Simulation summary

Within LAK, the (010) surface of ScInN2 (Pmmn) (9.1 Å film) (remark: doubtful: it includes the strain energy of another functional's geometry) is found to have a surface formation energy of 0.94 J/m2.

monoclinic GaAlO3 was studied in PBEsol, where its calculated E_g equals 3.32 eV. As measured, GaAlO3 (alloy, R-3c) has a band gap of 6.45 eV (film, XPS energy-loss onset).

ordered Zn0.75Cd0.25S (P-43m) was studied in PBEsol+D3(BJ), where its bulk elastic modulus equals 80 GPa.

CoCu (R-3m) was studied in PBEsol, where its cell parameter a equals 2.461 Å and its lattice constant c equals 12.44 Å.

A neutral native Te interstitial (Te_i) in BeHgZn2Te4 (Pm) (32-atom host supercell, chemical potentials taken from the elemental phases) was studied in PET-OMat-S (machine-learned potential), where its energy of formation equals 1.34 eV.

Mg6SiSnGe (Imm2) was studied in HSE06, where its calculated E_g equals 0.49 eV.

The (1 0 0) face of ScAu2 (I4/mmm) (5.3-Å-thick slab) was studied in PBEsol, where its N(E) within ~0.2 eV of E_F equals 0.755 states/eV per atom.

TaTiO4 (Cmmm) was studied in PBEsol, where its total magnetic moment per atom equals 0.11 Bohr magnetons per atom.

Within PBE+D3, the (11-20) face of PbSb2O6-type CaSb2O6 (10.5-Å-thick slab) is found to have an electron affinity of 5.32 eV.

The (0001) face of trigonal Te (9.9-Å-thick slab) was studied in PBE+D3(BJ), where its workfunction equals 4.38 eV. Measurements on Te (P3121) find a work function of 4.95 eV.

As incorporated on the Te sublattice (AsTe) in 1T-PtTe2 (sublattice concentration 1/18) was studied in PET-OMAD-S (machine-learned potential), where its energy of substitution equals 0.31 eV.

Within rev-vdW-DF2, a two-dimensional structure of Si3H (P-3m1) (1 layer thick) is found to have an electron affinity of 3.94 eV.